DFT results

[HSE06+D3] As4S3 (Pnma, no. 62): theoretical smallest valence-to-conduction band separation at the same k-point = 2.52 eV, density ρ = 3.86 g/cm^3, energy relative to competing phases = 39 meV/atom [lab value: density 3.58 g/cm³ (dimorphite (II), natural mineral)]
[HSE06] InScTe3 (Cmc21, no. 36): theoretical smallest valence-to-conduction band separation at the same k-point = 1.27 eV
[r2SCAN+D4] RhSbTe (P213, no. 198): theoretical smallest valence-to-conduction band separation at the same k-point = 0.78 eV
[HSE06] Ga4Ge3O12 (P-1, no. 2): theoretical smallest valence-to-conduction band separation at the same k-point = 4.05 eV
[r2SCAN0] AgGaTe2 (I-42d): theoretical smallest valence-to-conduction band separation at the same k-point = 2.14 eV, density ρ = 5.91 g/cm^3, energy relative to competing phases = -59 meV/atom [lab value: band gap 1.32 eV (chalcopyrite, 300 K), density 6.05 g/cm³ (chalcopyrite, X-ray)]
[HSE06] BaCa2P2 (P-3m1, no. 164): theoretical smallest valence-to-conduction band separation at the same k-point = 2.25 eV, theoretical E_g^SOC = 2.16 eV
[HSE06] As2Te2Se (P21/c): theoretical smallest valence-to-conduction band separation at the same k-point = 1.80 eV
[HSE06] zinc-blende CdSe (F-43m): theoretical smallest valence-to-conduction band separation at the same k-point = 1.48 eV [lab value: band gap 1.7 eV (zincblende, 300 K)]
[HSE06] KLiS2Zn (I-4m2, no. 119): theoretical smallest valence-to-conduction band separation at the same k-point = 3.72 eV
[HSE06] GeHfO4 (I41/a, no. 88): theoretical smallest valence-to-conduction band separation at the same k-point = 6.36 eV
[HSE06] O11Sr4V4 (Pm, no. 6): theoretical smallest valence-to-conduction band separation at the same k-point = 2.01 eV, density ρ = 5.15 g/cm^3, energy relative to competing phases = 44 meV/atom
[HSE06] ordered Na0.25Li0.75NH2 (I-4, no. 82): theoretical smallest valence-to-conduction band separation at the same k-point = 4.39 eV
[HSE06] HgRb2S4Sn (I-42m, no. 121): theoretical smallest valence-to-conduction band separation at the same k-point = 2.94 eV, theoretical E_g^SOC = 2.91 eV
[HSE06] K4Te4Zr (P42/nmc, no. 137): theoretical smallest valence-to-conduction band separation at the same k-point = 2.93 eV
[r2SCAN] Ca4O6Pt (R-3c, no. 167): theoretical smallest valence-to-conduction band separation at the same k-point = 2.89 eV
[HSE06] Gd3NbO7 (Cmcm): theoretical smallest valence-to-conduction band separation at the same k-point = 4.23 eV
[HSE06] ordered BeGe0.5Si0.5N2 (Pc, no. 7): theoretical smallest valence-to-conduction band separation at the same k-point = 6.11 eV, theoretical E_g^SOC = 6.07 eV
[HSE06] ludwigite-type BCu2FeO5: theoretical smallest valence-to-conduction band separation at the same k-point = 3.18 eV, density ρ = 5.14 g/cm^3, energy relative to competing phases = 23 meV/atom
[HSE06] LiNb2O5 (P1, no. 1): theoretical smallest valence-to-conduction band separation at the same k-point = 1.77 eV, theoretical E_g^SOC = 1.77 eV
[HSE06] Li4O5W (I4, no. 79): theoretical smallest valence-to-conduction band separation at the same k-point = 4.85 eV [lab value: Li4O5W (P-1): band gap 4.12 eV (powder, UV-Vis diffuse reflectance)]
[HSE06] AlCuSe4Sn (I-4, no. 82): theoretical smallest valence-to-conduction band separation at the same k-point = 1.59 eV
[HSE06] Al2O5Sn (Pnnm, no. 58): theoretical smallest valence-to-conduction band separation at the same k-point = 4.37 eV
[HSE06] Ag3O4Sb (P-3m1, no. 164): theoretical smallest valence-to-conduction band separation at the same k-point = 1.22 eV, theoretical E_g^SOC = 0.93 eV
[HSE06] CaC2 (I4/mmm): theoretical smallest valence-to-conduction band separation at the same k-point = 3.76 eV